[PBE] Pb4GeSeTe4 (R3m), +1.6% biaxial strain in the (0001) plane: calculated E_g = 0.28 eV
[GW (G0W0 from PBE)] 1T-HfSe2, applied [11-20]–[0001] shear of +2.25%: calculated E_g = 0.89 eV; vs lab value: unstrained HfSe2 (1T octahedral layered, P-3m1): band gap 1.13 eV
[HSE06@PBE] Zn4S3Se (P3m1), at 3 GPa: calculated E_g = 2.89 eV
[PBEsol] MnPO4 (Cmcm), +1% biaxial strain in the (001) plane: calculated E_g = 0.00 eV